First-principles data

Calculations on the (11-20) surface of Zr2RuFeSe2 [R3m] (8.4 Å film) with RPBE (remark: doubtful) yield a calculated E<sub>gap</sub> of 0.00 eV.

With DFT-PBE, we obtain for tetragonal HfWO<sub>4</sub> [P4/mmm, no. 123] a lattice constant a of 3.576 Å and a cell parameter along the c axis of 4.926 Å.

With PET-OMat-S (machine-learned potential), we obtain for the (010) orthorhombic SnPb<sub>2</sub>SiCGe<sub>3</sub> surface [Amm2, no. 38] (thickness t = 20.7 Å) a surface energy per unit area of 0.63 J/m^2.

With DFT (r2SCAN), we obtain for neutral Zn on the Au site (Zn<sub>Au</sub>) in B2 AuZn [Pm-3m, no. 221] (zinc-rich, 32 atoms/cell) an energy of formation of 0.05 eV.

With EAM (force field), we obtain for monoclinic FePtPd<sub>2</sub>Ni<sub>2</sub> [C2, no. 5] a B<sub>0</sub> of 186 GPa.

Experimentally, CsCdCl3 (Pm-3m) has a volume of 28.12 Å³/atom (diffraction). Calculations on cubic CsCdCl3 [Pm-3m] with DFT-PBEsol yield an atomic volume of 28.3 Å³ per atom.

With optB88-vdW, we obtain for a neutral Y vacancy in YNbO4 [P2/c] (24-atom cell) a total spin magnetic moment of the cell of 2.999 μ_B and a largest local magnetic moment (spin contribution) of 0.532 μ_B.

Calculations on the (110) tetragonal ordered Mg<sub>0.5</sub>Zn<sub>0.5</sub>O surface [P4/mmm, no. 123] (thickness t = 10.7 Å) with DFT-PBE yield a surface energy per unit area of 0.72 J/m^2.

With DFT (r2SCAN), we obtain for a N-for-O substitution (N<sub>O</sub>) in pyrite-type HAlO<sub>2</sub> (1/16 substitution) a lattice constant a of 4.785 Å, a mean shortest interatomic distance from the doping site of 1.406 Å and a change in average atomic volume of 1.873 %.

Calculations on the (11-20) hexagonal-diamond germanium surface (film thickness: 8.1 Å, termination: H) with DFT-PBE yield a calculated E<sub>gap</sub> of 1.34 eV.

Calculations on the (11-20) trigonal CaBe<sub>2</sub>As<sub>2</sub> surface [P-3m1, no. 164] (thickness t = 9.5 Å) with DFT (LDA) yield an average nearest-neighbor distance ⟨d<sub>NN</sub>⟩ of 2.351 Å, a z<sub>max</sub> − z<sub>min</sub> of the slab's atomic positions of 7.808 Å and a shortest nearest-neighbor distance of 2.163 Å.

Calculations on a neutral W vacancy in NbWSe3Te [P3m1] (24-atom cell) with PBE+D3(BJ) yield an average outward displacement of the defect's nearest neighbors of 0.017 Å and a largest displacement of a host atom of 0.077 Å.

As measured, bulk P0.5As0.5 (alloy, Cmce) has a band gap of 0.26 eV (absorption edge from polarised infrared reflection). With revTPSS, we obtain for the (11-20) rhombohedral AsP surface [R3m, no. 160] (thickness t = 12.7 Å) (remark: doubtful: the gap is so narrow that the bands may be crossed or inverted) a calculated minimum direct band gap of 0.353 eV.

With DFT-PBEsol, we obtain for a neutral Sn vacancy (V<sub>Sn</sub>) in cubic Rh<sub>2</sub>CdSn [Fm-3m, no. 225] (32-atom supercell) an average outward displacement of the defect's nearest neighbors of 0.085 Å and a largest displacement of a host atom of 0.125 Å.

With DFT-PBEsol, we obtain for the (100) orthorhombic PtIrSi<sub>2</sub> surface [Pmn2<sub>1</sub>, no. 31] (thickness t = 3.5 Å) a D(E) averaged from about 0.4 eV below to about 0.4 eV above E<sub>F</sub> of 0.602 states/eV per atom.

With DFT (LDA), we obtain for the (111) cubic ordered Mg<sub>0.75</sub>Cd<sub>0.25</sub> surface [Pm-3m, no. 221] (thickness t = 7.5 Å) (remark: doubtful) a D(E) averaged from about 0.2 eV below to about 0.2 eV above E<sub>F</sub> of 0.546 states/eV per atom.

Calculations on the (11-20) hexagonal CaCuP surface [P6<sub>3</sub>/mmc, no. 194] (thickness t = 4.0 Å) with DFT-PBEsol yield a calculated minimum direct band gap of 1.044 eV.

With DFT-PBE, we obtain for a neutral Mo vacancy (V<sub>Mo</sub>) (14-fold site) in orthorhombic NbWMo<sub>2</sub> [Cmm2, no. 35] (36-atom supercell) a D(E) averaged from about 0.4 eV below to about 0.4 eV above E<sub>F</sub> of 0.653 states/eV per atom.

Calculations on Sc2AlGaO6 [R3] with SevenNet-l3i5 (machine-learned potential) yield a ΔH<sub>mix</sub> relative to ScAlO<sub>3</sub> (R32) and ScGaO<sub>3</sub> (R32) of -2.221 meV per atom.

With DFT-PBE, we obtain for a (010) film of InAl2P3 (about 12 Å thick ({110} on the underlying cubic axes), with As for the outermost P) a calculated minimum direct band gap of 1.735 eV.

Calculations on the (110) surface of B2 CoAl [Pm-3m] (10.0 Å film) with DFT-PBEsol yield an average nearest-neighbor distance ⟨d<sub>NN</sub>⟩ of 2.415 Å, a z<sub>max</sub> − z<sub>min</sub> of the slab's atomic positions of 8.203 Å and a shortest nearest-neighbor distance of 2.373 Å.

With hybrid DFT (HSE06), we obtain for the (0001) beta-tritin tetranitride surface [P6<sub>3</sub>/m, no. 176] (thickness t = 5.2 Å) an electron affinity of 5.51 eV.

Calculations on a neutral carbon interstitial (C_i) in Ti3WCN [Imm2, #44] (30-atom supercell) with DFT-PBE yield a largest displacement of a host atom of 0.090 Å.

Calculations on AlBP2 [Cm] with PBE0 yield a calculated E<sub>gap</sub> of 2.67 eV.